Computed values

BiYCsH (P3m1)
functional: r2SCAN+D3(BJ)-ATM
average volume per atom: 37.9 Å³ per atom

Hf2TaWC4 (Cmmm)
functional: r²SCAN
average DOS within approximately ±0.2 eV of the Fermi level: 0.285 states/eV per atom

ZrO2 (P42/nmc), +3% shear strain between [100] and [001]
functional: r²SCAN
min. optical phonon freq. at Γ (imag. as negative): 106.2 1/cm
directionally averaged lattice thermal conductivity κ_L at room temperature: 5.455 W/m-K
lattice thermal conductivity perpendicular to the c axis at room temperature: 6.085 W/m-K
κ_ph ∥ c at room temperature: 4.196 W/m-K
average κ_L at room temperature (isotopically pure): 5.474 W/m-K
experimental value: unstrained ZrO2 (tetragonal, P42/nmc): thermal conductivity = 2.5 W/(m K) (ceramic, 293 K, Y2O3-stabilised (Y-TZP))

In2Cd4ZnS8 (I-4m2)
functional: PBEsol+D3
remark: doubtful: it includes the strain energy of another functional's geometry
E_form: -0.69 eV per atom

Ti2WSi6 (C222)
functional: SevenNet-0 (machine-learned potential)
min. optical phonon freq. at Γ (imag. as negative): 102.9 1/cm

BrCl (Cmcm), +1% biaxial strain in the (100) plane, other dimensions held
functional: r2SCAN+D3(BJ)
remark: doubtful: it relaxed to a cell whose proportions differ from the given one's by over 8%
strain energy per atom: 0.609 meV atom⁻¹
mean in-plane stress σ_∥ (positive = tensile): 0.330 GPa

Y4NO3 (Pm-3m)
functional: OFR2
average volume per atom: 13.7 Å³ per atom

Ga2CdSe4 (P-42m), on the lattice of ZnGa2Se4
functional: HSE06
computed smallest direct gap: 2.179 eV
experimental value: unstrained Ga2CdSe4 (I-4): smallest direct gap = 2.5 eV (direct, photoconductivity)

Be2HgS2Se (R3m)
functional: r²SCAN
min. optical phonon freq. at Γ (imag. as negative): 37.57 1/cm

MgHg4S4Se (R3m)
functional: GGA-PBEsol
average volume per atom: 25.5 Å³ per atom

Re3Ta (P2/m)
functional: r²SCAN
calculated density: 19.87 g cm⁻³
mean distance to the closest neighbouring atom: 2.675 Å
a-axis length: 2.738 Å
unit-cell edge length b: 4.422 Å
length of lattice vector c: 5.192 Å
conventional unit-cell parameter β: 100.5 deg
experimental value: Re3Ta (I-43m): density = 19.3 g/cm³ (approximate)

AuBiOTe (Cmme)
functional: GGA-PBEsol
E_form: -0.54 eV per atom

Zn2MgSe2Te (P3m1)
functional: GGA-PBEsol
average volume per atom: 25.5 Å³ per atom

BaSiP2O8 (C2/m), at 3 GPa
functional: r²SCAN
remark: without LO-TO splitting
top zone-centre optical mode: 1225 1/cm

Ga4AlP5 (I-4)
functional: HSE06
E_form: -0.56 eV per atom

ordered Hf0.5Ti0.5Te2 (P2/m), at 4.5 GPa
functional: rVV10
remark: without LO-TO splitting
top zone-centre optical mode: 252 1/cm

AgZn (P4/nmm)
functional: GGA-PBEsol
average DOS within approximately ±0.2 eV of the Fermi level: 0.251 states/eV per atom
free-carrier plasma energy averaged over all directions: 8.998 eV
intraband plasma frequency ω_p (E ∥ ab): 9.042 eV
unscreened plasma frequency along c: 8.909 eV
mean ρ_0 × λ over crystal directions: 8.441 10⁻¹⁶ Ω m²
basal-plane resistivity scaling figure of merit (ρ_0λ): 8.301 10⁻¹⁶ Ω m²

monoclinic HfO2 (P21/c), -3.6% uniaxial strain along [100], other dimensions held
functional: HSE06
computed smallest direct gap: 5.845 eV
experimental value: unstrained HfO2 (monoclinic, P21/c): smallest direct gap = 5.61 eV (powder, 300 K, diffuse reflectance)

HfSnO3 (R3m), -4.5% biaxial strain in the (0001) plane
functional: LDA
remark: without LO-TO splitting
top zone-centre optical mode: 694 1/cm

VNbFeO6 (P1)
functional: SevenNet-l3i5 (machine-learned potential)
remark: doubtful: it relaxed to a cell whose proportions differ from the given one's by over 8%; without LO-TO splitting
top zone-centre optical mode: 924 1/cm

Ga5FeLa (P4/mmm)
functional: MACE-MPA-0 (machine-learned potential)
remark: not the ground state
isotropic shear modulus μ (Hill approximation): 51.25 GPa
E_Hill: 124.2 GPa
C11: 145.4 GPa
C12: 25.88 GPa
C13: 41.08 GPa
C33: 138.7 GPa

NiIrBaAs2 (I-4m2)
functional: PBEsol+DMFT
maximum dynamically screened moment of a d shell in the paramagnetic state: 0.154 Bohr magnetons
instantaneous d-shell moment (maximum over sites): 1.006 Bohr magnetons
quasiparticle mass enhancement: 1.175

Cu4Ca2SeO3 (Cm)
functional: r²SCAN
min. optical phonon freq. at Γ (imag. as negative): 51.92 1/cm

Be2HgCd2Te5 (R3m)
functional: GGA-PBEsol
hole effective mass (harmonic mean over directions): 0.218 m₀
isotropic shear modulus μ (Hill approximation): 18.63 GPa
E_Hill: 49.18 GPa
C11: 65.68 GPa
C12: 31.55 GPa